Calculated properties

15R-ZnS (R3m); r²SCAN (remark: without LO-TO splitting); highest zone-center phonon 341 cm-1 [expt.: ZnS (F-43m): highest zone-centre phonon = 277.5 cm⁻¹ (16 K, Raman scattering)]
Mg2CuO2Cl2 (I4/mmm); LDA+U; calculated band gap 0.00 eV
Hf4CN2 (F222); PBEsol; density of states within about 0.4 eV of the Fermi level 0.484 states/eV per atom
CdZnO2 (P3m1); HSE06; calculated smallest direct gap 1.466 eV
CaSnO2 (Pmma); PBEsol; formation energy -2.08 eV/atom
Ge5C7 (Cm), pressurized to 2 GPa; LDA; density of states within about 0.4 eV of the Fermi level 0.157 states/eV per atom
CdHg2Se3 (Imm2); Stillinger-Weber (force field); bulk modulus 52 GPa
Mg4CuSe5 (I4/mmm); r²SCAN (remark: doubtful: it includes the strain energy of another functional's geometry); formation energy -1.14 eV/atom
NbSeSI2, two-dimensional structure; PBEsol; ionization potential 5.17 eV
Ga4P2SbAs (Cm), -1.2% biaxial strain in the (001) plane; GFN1-xTB (tight binding); volume 24.0 Å³/atom
Mg3Zn3Al4N8 (C2), -1.5% uniaxial strain along [010]; r²SCAN; longest distance from Mg to its first shell of neighbours 2.378 Å; mean transverse strain 0.649 %
NaLiBi2O6 (R3); SevenNet-l3i5 (machine-learned potential); lowest optical phonon at the zone centre (negative if imaginary) 83.20 cm⁻¹
KNbSe3 (R3m); LDA; volume 25.5 Å³/atom
Ge2Sb2Te5 (Cm), +2% biaxial strain in the (001) plane, other dimensions held; PBE; mean in-plane stress, positive in tension 1.464 GPa
Sc4InN5 (R-3m), under biaxial strain of +1.5% in the (0001) plane; PBEsol; strain normal to the (0001) plane -0.737 %
YBaCuFeO5 (P4mm), under biaxial strain of -0.5% in the (001) plane; PBE; density of states within about 0.2 eV of the Fermi level 0.187 states/eV per atom; largest spin moment on one atom 3.284 μB; energy relative to the unstrained cell 0.721 meV/atom
NbMo3 (P2/m); PBEsol; mean distance from the Nb site to its 8 nearest neighbours 2.742 Å
4H-Ge; LDA; bulk modulus 73 GPa [expt.: Ge (Fd-3m): bulk modulus = 76 GPa (isotropic aggregate from single-crystal data)]
NiCuAl (I-4m2); PBE; volume 14.4 Å³/atom
O3-NaRhO2, under biaxial strain of -1.5% in the (0001) plane; HSE06@PBE; calculated band gap 3.10 eV [expt.: unstrained NaRhO2 (R-3m): band gap = 1.8 eV (298 K, UV-vis diffuse reflectance)]
HfZr3Ti2N6 (Cm); PET-OMat-S (machine-learned potential); bulk modulus 239 GPa
L10 NiFe; PBE; Drude plasma energy (along c) 6.194 eV; resistivity times mean free path, ρλ (mean over directions) 7.205 10⁻¹⁶ Ω m²; resistivity times mean free path, ρλ (in the basal plane) 6.857 10⁻¹⁶ Ω m²; resistivity times mean free path, ρλ (along c) 8.017 10⁻¹⁶ Ω m²
WGeSi (C2/m); r²SCAN; volume 14.2 Å³/atom
Sr3AlNbO7 (I4mm); PBEsol; lattice constant a 3.895 Å; lattice constant c 20.57 Å; density 5.266 g/cm³; mean distance to the nearest neighbour 2.072 Å; shortest distance from Nb to its first shell of neighbours 1.898 Å; longest distance from Nb to its first shell of neighbours 2.036 Å
HfRhGe (P-62m), under biaxial strain of -2% in the (0001) plane; PBEsol; density of states within about 0.2 eV of the Fermi level 0.556 states/eV per atom; mean in-plane stress, positive in tension -5.250 GPa
Ru3Ni (P-6m2), under biaxial strain of +2% in the (0001) plane; PBE; volume 13.6 Å³/atom
Pb2SnTiO6 (Pmm2), +4.5% [100]/[010] shear strain; revPBE; calculated band gap 1.96 eV
YCo4Ni (P-6m2); SevenNet-0 (machine-learned potential); bulk modulus 148 GPa
CaZn5O6 (Cm); MACE-MPA-0 (machine-learned potential); lowest optical phonon at the zone centre (negative if imaginary) 74.93 cm⁻¹
Ag6STeCl2 (C2); PBE; formation energy -0.20 eV/atom
BiVSe4 (Cm), pressurized to 2 GPa; LDA; volume 21.9 Å³/atom
Ti4Ru5Ni (P4/mmm); PBEsol (remark: doubtful); largest spin moment on one atom 0.602 μB